compound  symmetry  system  method  remark  result  lab value
cubic CoRhFe2  Fm-3m  -  MACE-MPA-0 (machine-learned potential)  without LO-TO splitting  highest optical phonon frequency at Γ 234 cm⁻¹  -
matlockite-type BaFCl  P4/nmm  neutral Ba vacancy, 24-atom cell  DFT-PBE  -  net spin magnetisation per cell 2 μB; maximum spin magnetic moment on a single atom 0.142 μB  -
alpha-SnO  -  atomically thin sheet, 3 layers  r2SCAN+rVV10  -  calculated Eg (direct) 2.216 eV  bulk SnO (P4/nmm): smallest direct gap 2.27 eV
rhombohedral AgCu3O2  R-3m  -  DFT-PBE  -  atomic volume 15 Å³ per atom  -
alpha-quartz GeO2  P3121  H substituting for O, 1 in 18  DFT-PBEsol  -  energy of substitution 4.0 eV  -
rhombohedral ordered Ge1.5Si1.5N4  R-3m  substitutional C on the N site (next to 2 Ge and 2 Si), 1 in 16  DFT-PBEsol  -  energy of substitution 3.7 eV  -
alpha-GeSe  Pnma  sheet, 3 layers  HSE06@PBE  -  conduction band minimum below the vacuum level 3.4 eV  GeSe (Pnma): electron affinity 4.27 eV (ionisation energy less the band gap)
rock-salt MgO  -  -  DFT-PBE  -  length of lattice vector a 4.254 angstrom; mass density 3.479 g/cm^3; mean NN distance 2.127 angstrom; minimum interatomic distance 2.127 angstrom  a = 4.2 Å (rock salt, powder XRD), density 3.58 g/cm³ (magnesia)
tetragonal ordered Cd0.8Hg0.2S  I-4m2  (100) slab, 6.3 Å film  PET-OMAD-S (machine-learned potential)  -  E_surf 0.4 J/m2  -
tetragonal In3Mg  I4/mmm  -  DFT-r2SCAN  -  formation energy per atom -0.1 eV per atom  -
orthorhombic TiGeSi  Fdd2  (010) slab, 4.3 Å film  DFT-PBEsol  -  mean NN distance 2.482 angstrom; film thickness measured between the outermost atomic centers 2.680 angstrom; minimum interatomic distance 2.462 angstrom  -
cubic WZnSrBaO6  F-43m  -  DFT (LDA)  -  calculated electronic band gap 2.7 eV  WZnSrBaO6 (Fm-3m): band gap 3.5 eV (powder, 295 K, diffuse reflectance)
VPtNi  Imm2  -  MACE-MPA-0 (machine-learned potential)  -  atomic volume 13 Å³ per atom  -
spinel Ti2MnO4  -  -  DFT-PBEsol  -  magnetization M 0.5 μB/atom  -
tetragonal CdCu2GeSe4  -  (100) slab, 5.7 Å film  DFT-PBE  -  calculated Eg (direct) 0.792 eV  bulk CdCu2GeSe4 (tetragonal stannite, I-42m): band gap 1.2 eV (single crystal, 300 K, optical absorption)
GeSi2N4  Imma  O substituting for N (next to 1 Ge and 3 Si), 1 in 16  r2SCAN+D3(BJ)  -  calculated widest DOS gap near the Fermi level EF 2.373 eV; calculated E_gap (HOMO-LUMO) 0.000 eV  -
hexagonal MoVN2  P-6m2  (11-20) slab, 4.2 Å film  DFT-PBEsol  -  mean NN distance 1.900 angstrom; film thickness measured between the outermost atomic centers 2.886 angstrom; minimum interatomic distance 1.847 angstrom  -
orthorhombic VTiSi4  Amm2  (010) slab, 6.9 Å film  DFT-PBE  doubtful: it includes the strain energy of another functional's geometry  E_surf 1.8 J/m2  -
tetragonal Ir2RuSi6  I4/mmm  (100) slab, 5.9 Å film  DFT-PBEsol  -  mean NN distance 2.402 angstrom; film thickness measured between the outermost atomic centers 3.992 angstrom; minimum interatomic distance 2.391 angstrom  -
hexagonal TaCsTe3  P6_3/mmc  -  DFT-r2SCAN  -  D(E) averaged from about 0.2 eV below to about 0.2 eV above EF 0.384 states/eV per atom  -
Sb2Se2Te  R-3m  sheet, 2 layers  r2SCAN+D4  -  calculated electronic band gap 0.8 eV  -
orthorhombic NiPdGeSi  Pmm2  (110) slab, 7.0 Å film  DFT-PBE  -  D(E) averaged from about 0.2 eV below to about 0.2 eV above EF 0.371 states/eV per atom  -
Ga3Al2P5  Cm  neutral Al vacancy (site 2 of 2), 30-atom cell  DFT-PBEsol  -  mean outward relaxation of the nearest neighbours around the defect -0.203 angstrom; largest displacement of a host atom 0.212 angstrom  -
orthorhombic CdYCsN2  P222  -  optB88-vdW  -  formation energy per atom -0.6 eV per atom  -